{"compound": "rhombohedral Tl2SrSe2O8", "space_group": "R-3m", "method": "hybrid DFT (HSE06)", "calculated band gap [eV]": 5.11}
{"compound": "monoclinic K3PO4·7H2O", "space_group": "P2_1", "method": "hybrid DFT (HSE06)", "calculated band gap [eV]": 6.30}
{"compound": "Tl3TiSb3S8", "space_group": "R-3m", "method": "hybrid DFT (HSE06)", "calculated band gap [eV]": 0.68}
{"compound": "tetragonal Ga2Hf2Y", "space_group": "P4/mbm", "method": "DFT (r2SCAN)", "calculated band gap [eV]": 0.00}
{"compound": "triclinic Tc2CuO8", "space_group": "P-1", "method": "hybrid DFT (HSE06)", "calculated band gap [eV]": 3.74}
{"compound": "orthorhombic Ni4Fe3", "space_group": "Immm", "method": "DFT (r2SCAN)", "calculated band gap [eV]": 0.00}
{"compound": "TlBa2TaO6", "space_group": "I4/m", "method": "hybrid DFT (HSE06)", "calculated band gap [eV]": 3.78}
{"compound": "orthorhombic Fe10OF19", "space_group": "Amm2", "method": "hybrid DFT (HSE06)", "calculated band gap [eV]": 0.96}
{"compound": "SnP2O7", "space_group": "P21/c", "method": "hybrid DFT (HSE06)", "calculated band gap [eV]": 6.25}
{"compound": "C6H4N6", "space_group": "P21/c", "method": "hybrid DFT (HSE06)", "calculated band gap [eV]": 3.93}
{"compound": "orthorhombic Cu3SbSe4", "space_group": "Pmn2_1", "method": "hybrid DFT (HSE06)", "calculated band gap [eV]": 0.00, "observed": "Cu3SbSe4 (I-42m): band gap = 0.31 eV (300 K, reported gaps scatter widely, probably defects, absorption)"}
{"compound": "monoclinic OsCa2N4", "space_group": "P2_1", "method": "DFT (r2SCAN)", "calculated band gap [eV]": 1.93}
{"compound": "tetragonal Sb2O9S2", "space_group": "P4_12_12", "method": "hybrid DFT (HSE06)", "calculated band gap [eV]": 5.66}
{"compound": "LiCoPO4", "space_group": "Pnma", "method": "hybrid DFT (HSE06)", "calculated band gap [eV]": 4.56, "observed": "optical gap = 4.6 eV (powder, main absorption edge in diffuse reflectance)"}
{"compound": "monoclinic NiB2S4O16", "space_group": "C2/c", "method": "hybrid DFT (HSE06)", "calculated band gap [eV]": 5.71}
{"compound": "rhombohedral ordered W0.5Mo0.5O3", "space_group": "R3m", "method": "hybrid DFT (HSE06)", "calculated band gap [eV]": 3.26}
{"compound": "monoclinic Li4O3H3Cl", "space_group": "P2_1/m", "method": "hybrid DFT (HSE06)", "calculated band gap [eV]": 6.51}
{"compound": "rhombohedral Ba4N2HCl", "space_group": "R-3m", "method": "hybrid DFT (HSE06)", "calculated band gap [eV]": 1.94}
{"compound": "trigonal Al2Zn2ScAc", "space_group": "P-3m1", "method": "DFT (r2SCAN)", "calculated band gap [eV]": 0.00}
{"compound": "monoclinic MoCuBa2O6", "space_group": "C2/m", "method": "hybrid DFT (HSE06)", "calculated band gap [eV]": 3.27}
{"compound": "monoclinic SnHgCu2Se3S", "space_group": "Cm", "method": "hybrid DFT (HSE06)", "calculated band gap [eV]": 0.41}
{"compound": "Cs2TlCu2Br7", "space_group": "I4/mmm", "method": "r2SCAN+rVV10", "calculated band gap [eV]": 0.00}
{"compound": "B-type AlP3O9", "space_group": "P21/c", "method": "hybrid DFT (HSE06)", "calculated band gap [eV]": 7.93}
{"compound": "garnet-type Cr2Mn3Ge3O12", "method": "hybrid DFT (HSE06)", "calculated band gap [eV]": 3.65}
{"compound": "cubic H", "space_group": "Pa-3", "method": "hybrid DFT (HSE06)", "calculated band gap [eV]": 10.97, "observed": "H2 (P63/mmc): band gap = 14.5 eV (vacuum-ultraviolet absorption)"}
{"compound": "orthorhombic Ga2Au10Ag", "space_group": "Fmmm", "method": "DFT (r2SCAN)", "calculated band gap [eV]": 0.00}
{"compound": "Cs2KNiF6", "space_group": "I4/mmm", "method": "hybrid DFT (HSE06)", "calculated band gap [eV]": 2.95}
{"compound": "triclinic C20H14N4", "space_group": "P-1", "method": "hybrid DFT (HSE06)", "calculated band gap [eV]": 2.67}
{"compound": "rhombohedral BiCaBaI", "space_group": "R-3m", "method": "r2SCAN+rVV10", "calculated band gap [eV]": 2.02}
{"compound": "monoclinic RuEu2LiO6", "space_group": "P2_1/c", "method": "hybrid DFT (HSE06)", "calculated band gap [eV]": 2.52}
{"compound": "orthorhombic Sn3PtTi12", "space_group": "Pmmm", "method": "DFT (r2SCAN)", "calculated band gap [eV]": 0.00}
{"compound": "orthorhombic PdSr2Ge", "space_group": "Amm2", "method": "DFT (r2SCAN)", "calculated band gap [eV]": 0.00}